When CuGaSeTe (I-42d) is measured, the band gap is 1.4 eV (film, optical transmittance and reflectance). Calculations on orthorhombic CuGaSeTe (space group I2₁2₁2₁) (biaxially strained by +2% in the (001) plane) with revPBE yield a calculated bandgap energy of 0.00 eV.

Calculations on BaCoOSe (space group Cmcm) with WC yield a calculated bandgap energy of 0.00 eV.

With PBEsol, we obtain for CuTi (space group Cmcm) a calculated bandgap energy of 0.00 eV.

Calculations on tetragonal TaSbO₅ (space group I4mm) (under an applied pressure of 4.5 GPa) with optB88-vdW yield a calculated bandgap energy of 1.98 eV.